Computed values

Within DFT (PBE), tetragonal PbTiO3 (space group P4mm) (+3% biaxial strain in the (001) plane) is found to have a calculated band gap of 1.70 eV.
CuAu-ordered Ga2AsP (space group P-4m2) (+2% biaxial strain in the (001) plane) was studied in GFN1-xTB (tight binding), where its V/N equals 23.6 Å³ per atom.
A two-dimensional (2D) nanosheet of arsenic trisulfide was studied in PBE+D3(BJ), where its valence band maximum below the vacuum level equals 5.43 eV.
Within DFT (PBEsol), BaPbRu$_2$O$_6$ (space group P4/nbm, tetragonal) is found to have a V/N of 12.4 Å³ per atom.
Within r2SCAN meta-GGA, CoSb6Se2 (space group P-62m) is found to have a V/N of 25.1 Å³ per atom.
A two-dimensional (2D) nanosheet of zirconium molybdate (under an in-plane biaxial strain of +2%) was studied in DFT (PBE), where its valence band maximum below the vacuum level equals 8.72 eV.
TiSn$_2$S$_3$Se$_3$ (space group P3m1, trigonal) (pressurized to 0.5 GPa) was studied in rev-vdW-DF2, where its density of states N(E) averaged over approximately E$_F$ ± 0.2 eV equals 0.106 states/eV per atom.
Within DFT (PBEsol), β-silicon carbide is found to have a total energy with respect to the P3m1 structure of 1.00 meV/atom.
wurtzite indium nitride (space group P6$_3$mc, hexagonal) was studied in PBE+D3(BJ), where its formation enthalpy equals 0.02 eV per atom. Experiment gives it a formation enthalpy of -4.2 kcal/mol (298 K).
Mg3Hg3Se5S (space group Cm) was studied in DFT (PBE), where its shortest bond length from Mg to its first coordination sphere equals 2.477 angstrom and its largest Mg–ligand distance in the first coordination shell equals 2.621 angstrom.
A sheet of H2MnO2 (+1% biaxial strain in its plane) was studied in PW91, where its magnetization M equals 1.00 Bohr magnetons per atom.
Within LDA (VWN), MnCoPd$_6$ (space group P4/mmm, tetragonal) is found to have a magnetization M of 0.93 Bohr magnetons per atom.
TiAl$_3$N$_4$ (space group Pm$\bar{3}$m, cubic) was studied in SevenNet-l3i5 (machine-learned potential), where its formation enthalpy equals -1.28 eV per atom.
Within DFT (PBEsol), Ti$_2$NbVN$_4$ (space group R3m, rhombohedral) ((10$\bar{1}$0) in-plane biaxial strain of -1.5%) is found to have a strain along the (10$\bar{1}$0) plane normal of 1.217 %.
Within DFT (PBEsol), Ga$_2$AlN$_3$ (space group Immm, orthorhombic) (uniaxially strained by -3% along [100], zero transverse strain) (remark: without LO-TO splitting) is found to have a highest-frequency Γ mode without LO–TO splitting of 637 cm^-1.
Within GFN1-xTB (tight binding), ordered Si$_{0.625}$Ge$_{0.375}$ (space group P$\bar{4}$3m, cubic) ((110) in-plane biaxial strain of -3%) is found to have an E$_{strain}$ of 20.05 meV/atom and a mean in-plane stress (negative in compression) of -4.685 GPa.
Within WC, K$_2$Sn$_2$O$_3$ (space group I2$_1$3, cubic) ((111) in-plane biaxial strain of -0.8%) (remark: doubtful) is found to have a m$_e$* of 0.69 m₀.
Within DFT (PBEsol), NaLiZnO$_2$ (space group I4mm, tetragonal) (pressurized to 7.5 GPa) is found to have a cell length a of 3.075 angstrom, a unit cell dimension c of 11.91 angstrom, a calculated density of 3.755 g cm⁻³, a mean nearest-neighbour distance of 1.885 angstrom and an average Li-site bond length (5 nearest neighbors) of 2.184 angstrom.
Within DFT (PBEsol), ordered Sn$_{0.25}$Si$_{0.25}$Ge$_{0.5}$ (space group P$\bar{4}$m2, tetragonal) (+2.4% uniaxial strain parallel to [001]) (remark: without LO-TO splitting) is found to have a highest-frequency Γ mode without LO–TO splitting of 352 cm^-1.
Within DFT-LDA, RuCo (space group P2/m) is found to have a density of states N(E) averaged over approximately E$_F$ ± 0.2 eV of 1.354 states/eV per atom and a highest spin moment of any atom of 0.000 Bohr magnetons.
Within DFT (PBEsol), GeSn6C (space group Pm) is found to have a calculated density of 5.971 g cm⁻³, a mean nearest-neighbour distance of 2.431 angstrom, a cell length a of 7.117 angstrom, a b-axis lattice constant of 4.263 angstrom, a unit cell dimension c of 7.305 angstrom and a lattice angle β of the conventional cell of 90.37 degrees.
Within optB88-vdW, La$_2$PN (space group P4/mmm, tetragonal) is found to have a formation enthalpy of -1.42 eV per atom.
Within DFT (PBEsol), antiperovskite Mn$_3$PdN (space group Pm$\bar{3}$m, cubic) (magnetic ordering: ferromagnetic) is found to have a formation enthalpy of -0.27 eV per atom.
wurtzite GaN (space group P63mc) (+1% biaxial strain in the (0001) plane) was studied in GW (G0W0 from PBE), where its calculated band gap equals 2.97 eV. Experiment gives unstrained GaN (P63mc) a band gap of 3.4 eV (bulk).
Within DFT (PBEsol), ferroelectric LiNbO3 (space group R3c) (+3% biaxial strain in the (11-20) plane, other dimensions held) is found to have a reciprocal of the direction-averaged inverse hole effective mass of 2.175 m₀, an E$_{strain}$ of 14.34 meV/atom and a mean in-plane stress (negative in compression) of 7.228 GPa.
Within PBE+D3(BJ), NaGaS$_2$ (space group P$\bar{6}$m2, hexagonal) (constrained to the InGaS$_2$ lattice) is found to have a density of states N(E) averaged over approximately E$_F$ ± 0.2 eV of 0.648 states/eV per atom.
W$_3$ZrS$_4$Se$_4$ (space group P$\bar{6}$m2, hexagonal) was studied in MACE-MPA-0 (machine-learned potential) (remark: doubtful: it includes the strain energy of another functional's geometry), where its formation enthalpy equals -0.73 eV per atom.
TaSbO$_5$ (space group P1, triclinic) (P1 ordered phase, 33% dissimilar pairs) was studied in DFT (PBEsol), where its calculated band gap equals 1.94 eV.
Within PBE+D3(BJ)-ATM, ordered Sc$_{0.5}$In$_{0.5}$N (space group P4/mmm, tetragonal) is found to have a frequency of the lowest Γ-point optical mode (negative values denote imaginary frequencies) of 150.2 cm^-1.
Within r2SCAN+D3(BJ), MnC2O6 (space group P2_1/c) (FM spin arrangement) is found to have a V/N of 13.3 Å³ per atom. In experiments on MnC2O6 (C2/c), the volume is 14.68 Å³/atom (diffraction).
Within revPBE, hexagonal barium bromide is found to have a calculated minimum direct band gap of 3.936 eV.
Within DFT (PBEsol), hexagonal close-packed yttrium is found to have a cell length a of 3.598 angstrom, a unit cell dimension c of 5.562 angstrom, a calculated density of 4.736 g cm⁻³ and a mean nearest-neighbour distance of 3.471 angstrom. When it is measured, a = 3.647, c = 5.731 Å (α, hcp) and the density is 4.47 g/cm³ (hcp, 298 K).